Within HSE, KNdO2 [No. 166] is found to have an a-axis lattice thermal conductivity at 300 K (BTE, HSE06) of 7.99 W/(m·K), a lattice thermal conductivity along the b axis at 300 K from the Boltzmann transport equation with HSE06 of 7.99 W/(m·K), a c-axis lattice thermal conductivity at 300 K from the Boltzmann transport equation with HSE06 of 3.01 W/(m·K), a phonon mean-free-path at a normalised accumulated thermal conductivity of 0.5 at 300 K (Peierls–Boltzmann equation, HSE06) of 21.0 nm, an average isotopically pure lattice thermal conductivity at 300 K (BTE, HSE06) of 6.41 W/(m·K) and a proportion of heat-carrying phonon scattering due to 4-phonon interactions at 300 K (Peierls-Boltzmann equation, HSE06 hybrid functional) of 10.4 %.
Within r²SCAN+rVV10, the (1-23) surface plane of AuPS4 [No. 2] is found to have a surface energy γ of 0.1 J m⁻².
Within r²SCAN+DMFT at 600 K with no U on the anions, BiNiO(AsO4) [No. 2] is found to have a DMFT absorption onset (α = 5 μm⁻¹) in the insulating state of 3.5 eV, a share of incident solar energy absorbed by a 200 nm thin film in DMFT of 2.1 %, a DMFT absorption coefficient at 633 nm of 0.0 per μm, a reflectivity at 633 nm (DMFT) of 15 % and an energy gap of the paramagnetic state in the DFT+DMFT calculation of optical properties of 3.2 eV.
Within r²SCAN, the (001) surface plane of ordered Sn0.25Ge0.75 [No. 115] is found to have a surface energy γ of 0.9 J m⁻².
Within Boltzmann equation in the hybrid HSE06, YCr(BO3)2 [No. 148] (temperature: 300) is found to have an average phonon linewidth-to-frequency ratio at 300 K from the Boltzmann transport equation with HSE06 of 1.11 % and a ratio of coherences' conductivity κC to total lattice thermal conductivity at 300 K (Boltzmann equation, HSE06) of 2.27 %.
MnRhSi [No. 62] was studied in r²SCAN, where its V/N equals 14 Å3/atom.
Nd2O2S [P-3m1] was studied in r²SCAN, where its r2SCAN Boltzmann-transport lattice thermal conductivity κl along the best-conducting direction at 300 K equals 15.62 W/(m·K).
Sr4Ir2O9 [P-3m1] was studied in r²SCAN, where its V/N equals 14 Å3/atom.
bismuth tungsten oxide (Bi2WO6) [No. 41] was studied in r²SCAN+rVV10, where its E_f equals -1.9 eV atom⁻¹. Measurements on Bi2WO6 (Pca21) find a formation enthalpy of -1441 kJ/mol (oxide-melt solution calorimetry).
Within ensemble Monte Carlo (on r²SCAN's valleys corrected by HSE06, with an input set by hand), kesterite Ag2ZnGeS4 (bands: hse06, direction: fastest, kelvin: 300, field: 100, length: 50, height: 0.28) (remark: with an input chosen by hand) is found to have an average electron velocity over the first 50 nm at 100 kV/cm of 1.30 10⁷ cm/s and a Monte Carlo electron mobility along the field of 590 cm²/Vs.
Within r²SCAN, YCu2Si2 [No. 139] is found to have an E_f of -0.6 eV atom⁻¹.
Within r²SCAN, Li2HgSiTe4 [No. 121] is found to have a V/N of 31 Å3/atom.